Simulation summary

bcc elemental tantalum
functional: N12-SX
computed E_gap: 0.00 eV
experimental value: band gap 0 eV (a metal, no gap)

Zr6CN2 (space group P-31m)
functional: HISS
computed E_gap: 0.00 eV

Cd₂ZnHgS₄ (space group Pc), periodic 2/2 multilayer
functional: HSE06@PBE
computed E_gap: 1.67 eV

Sc₃ZnN (space group Pm3̄m)
functional: optB88-vdW
computed E_gap: 0.00 eV

Si2Ge2N4SO (space group Cm), 2 + 2 superlattice
functional: DD-r2SCANH
computed E_gap: 5.81 eV

CuNi (space group P3̄m1), periodic 2/2 multilayer
functional: SOGGA
computed E_gap: 0.00 eV

Pd₂CuNiIn₄Bi₂ (space group P3m1), periodic 1/1 multilayer
functional: DFT (r2SCAN)
computed E_gap: 0.00 eV

CaScCuSe₃ (space group P2₁/m)
functional: hybrid DFT (HSE06)
computed E_gap: 1.32 eV

Cu₂AlGaTe₄ (space group I4̄), periodic 1/1 multilayer
functional: hybrid DFT (HSE06)
computed E_gap: 1.63 eV
experimental value: Cu2AlGaTe4 (alloy, I-42d): band gap 1.45 eV (nanostructure)

Ti₆SnPb (space group F4₁32), periodic 2/2 multilayer
functional: DFT (PBEsol)
computed E_gap: 0.00 eV

ZnHg₂TeSe₂ (space group Cmc2₁)
functional: DFT-LDA
computed E_gap: 0.00 eV

Mn10FeCo (space group Cmmm), 2 + 2 superlattice
functional: DFT (r2SCAN)
remark: doubtful: it relaxed to a cell whose proportions differ from the given one's by over 8%
computed E_gap: 0.00 eV